Computed values

Calculations on Ag5InSbO6 in P312 with MACE-MPA-0 (machine-learned potential) yield a bulk modulus of 111 GPa. Calculations on In4PAsSb2 in I-4 with MACE-MPA-0 (machine-learned potential) yield a bulk modulus of 46 GPa. Calculations on In4CdAs4Te in #160 with MACE-MPA-0 (machine-learned potential) yield a bulk modulus of 48 GPa. With DFT (PBEsol), we obtain for InGaN2 in P3m1 a bulk modulus of 154 GPa. Calculations on L10 HgPt with DFT (r2SCAN) yield a bulk modulus of 162 GPa. With SevenNet-0 (machine-learned potential), we obtain for Nb2Ta2HfN5 in #107 a bulk modulus of 317 GPa. With DFT (LDA), we obtain for cubic PbTiO3 in Pm-3m a bulk modulus of 205 GPa. In the lab, PbTiO3 (tetragonal perovskite, P4mm) shows a bulk modulus of 85.7 GPa (X-ray diffraction). Calculations on Zn3V in #221 with DFT (PBEsol) yield a bulk modulus of 135 GPa. With DFT (PBE), we obtain for lanthanum monobismuthide in #225 a bulk modulus of 49 GPa. When it is measured, the bulk modulus is 52 GPa (rock salt (B1), powder, high-pressure synchrotron XRD). With SevenNet-0 (machine-learned potential), we obtain for nickelous oxide in #216 a bulk modulus of 120 GPa. As measured, NiO (Fm-3m) has a bulk modulus of 191 GPa. With PET-OMAD-S (machine-learned potential), we obtain for Ga4NP2Sb in #115 a bulk modulus of 85 GPa. Calculations on VZrNbN3 in #42 with MACE-MPA-0 (machine-learned potential) yield a bulk modulus of 275 GPa. With DFT (r2SCAN), we obtain for cadmium metastannate in #155 a bulk modulus of 161 GPa. Experimentally, CdSnO3 (phase not stated) has a bulk modulus of 185 GPa. With MACE-MPA-0 (machine-learned potential), we obtain for Al4NiPt in #97 a bulk modulus of 136 GPa. With PET-MAD-S 1.6 (machine-learned potential), we obtain for Au2Na in Fd-3m a bulk modulus of 74 GPa. With MACE-MPA-0 (machine-learned potential), we obtain for Hf4TiCN4 in R3m a bulk modulus of 271 GPa.